DFT results

Q: What does SevenNet-l3i5 (machine-learned potential) give for Ba3Ti2SnO9 (Cmm2) (+1.2% uniaxial strain along [010])?
A: The strain energy is 1.436 meV atom⁻¹ and the axial stress under uniaxial loading (tensile positive) is 2.762 GPa.

Task: estimate the SevenNet-0 (machine-learned potential) result for Sr3AsSb (Pm-3m).
Answer: heat of formation -0.88 eV per atom

Task: estimate the RPBE result for ordered ZnS₀.₈Se₀.₂ (I4̄m2, #119).
Answer: heat of formation -0.71 eV per atom

Q: What does DFT-PBE give for wurtzite cadmium sulfide (P6₃mc, #186)?
A: The volume per atom is 25.9 Å³ per atom.
Measurements on it find a volume of 25.12 Å³/atom (diffraction).

Task: estimate the MACE-MPA-0 (machine-learned potential) result for CaTaNb₂O₆ (calcium tantalum niobium oxide) (Amm2, #38) (remark: without LO-TO splitting).
Answer: highest Γ-point phonon frequency 702 1/cm

Q: What does DFT (LDA) give for AgIn₃ intermetallic (P6₃/mmc, #194) (remark: doubtful)?
A: The DOS within ~0.2 eV of EF is 0.398 states/eV per atom.

Task: estimate the DFT-PBEsol result for Li₂F (lithium fluoride) (P3̄m1, #164) (+1.6% axial strain in the [112̄0] direction).
Answer: mean transverse strain ε_trans -0.253 %

Q: What does PBE+D3(BJ) give for a two-dimensional (2D) nanosheet of SnGeSb₄Te₈ (+0.8% in-plane uniaxial strain perpendicular to the shortest lattice vector) (remark: doubtful)?
A: The CBM depth below vacuum is 4.70 eV.

Task: estimate the optB88-vdW result for demicheleite-(Cl) (bismuth sulfochloride) (under uniaxial strain of +4.5% in the [001] direction, other dimensions fixed).
Answer: calculated Eg (direct) 1.896 eV
Experimentally, unstrained BiSCl (SbSI type, Pnma) has a band gap of 1.89 eV.

Task: estimate the DFT-PBEsol result for CdZn3Te4 (P3m1) (+1.2% biaxial strain in the (0001) plane).
Answer: effective mass of electrons 0.08 m₀

Task: estimate the GW (G₀W₀@PBE) result for bismoclite (bismuth oxychloride).
Answer: calculated electronic band gap 3.56 eV
When it is measured, the band gap is 3.21 eV (undoped).

Task: estimate the MACE-MPA-0 (machine-learned potential) result for CoFe3 (P4/mmm) (-1.5% biaxial strain in the (001) plane).
Answer: strain energy 4.976 meV atom⁻¹ and ⟨σ∥⟩ (tension positive) -4.417 GPa

Q: What does MACE-MPA-0 (machine-learned potential) give for Ni3Hg2Ga (P4/mmm)?
A: The heat of formation is 0.01 eV per atom.

Q: What does WC give for bcc antimony (remark: doubtful: it includes the strain energy of another functional's geometry)?
A: The ΔE (vs. I41/amd phase) is 84.75 meV atom⁻¹.

Task: estimate the GFN1-xTB (tight binding) result for Ti₄CN₃ (Cmmm, #65).
Answer: volume per atom 9.4 Å³ per atom

Q: What does r2SCAN+D3(BJ) give for MnC₂O₆ (P2₁/c, #14)?
A: The volume per atom is 13.3 Å³ per atom.
In experiments on MnC2O6 (C2/c), the volume is 14.68 Å³/atom (diffraction).